| Compound | Space group | Case | Theory | Result | expt. |
|---|---|---|---|---|---|
| MoFeGe | #216 | temperature: 300 | Boltzmann equation in PET-OMat, on a structure that the potential relaxed and DFT didn't | coherence (tunnelling) conductivity normalised to total κL at 300 K (BTE, MLIP force constants) 0.0 %; 4ph share of the total scattering rate of heat-carrying phonons at 300 K (phonon BTE with an ML potential) 3 %; phonon MFP at 50% of cumulative κL at 300 K from the Boltzmann transport equation with an MLIP 50.2 nm | - |
| KTaB2O6 | #148 | temperature: 300 | Boltzmann equation in PET-MAD, on a structure that the potential relaxed and DFT didn't | coherence (tunnelling) conductivity normalised to total κL at 300 K (BTE, MLIP force constants) 12 %; 4ph share of the total scattering rate of heat-carrying phonons at 300 K (phonon BTE with an ML potential) 16 %; phonon MFP at 50% of cumulative κL at 300 K from the Boltzmann transport equation with an MLIP 8.9 nm | - |
| FeTe2 | Pa-3 | temperature: 300 | Boltzmann equation in PET-MAD, on a structure that the potential relaxed and DFT didn't | coherence (tunnelling) conductivity normalised to total κL at 300 K (BTE, MLIP force constants) 2 %; 4ph share of the total scattering rate of heat-carrying phonons at 300 K (phonon BTE with an ML potential) 2 %; phonon MFP at 50% of cumulative κL at 300 K from the Boltzmann transport equation with an MLIP 77.0 nm; a-axis lattice thermal conductivity at 300 K (BTE, machine-learned potential) 11.80 W/mK; b-axis lattice thermal conductivity at 300 K (machine-learned interatomic potential, phonon BTE) 11.80 W/mK; lattice contribution to the c-axis thermal conductivity at 300 K from Boltzmann transport theory with a machine learning potential (MLP) 11.80 W/mK | FeTe2 (Pnnm): thermal conductivity = 3.36 W/(m K) (polycrystal, 300 K, measured total) |
| NaCo2AuO4 | #187 | temperature: 300 | Boltzmann equation in PET-OMat, on a structure that the potential relaxed and DFT didn't | coherence (tunnelling) conductivity normalised to total κL at 300 K (BTE, MLIP force constants) 1 %; 4ph share of the total scattering rate of heat-carrying phonons at 300 K (phonon BTE with an ML potential) 12 %; phonon MFP at 50% of cumulative κL at 300 K from the Boltzmann transport equation with an MLIP 34.4 nm | - |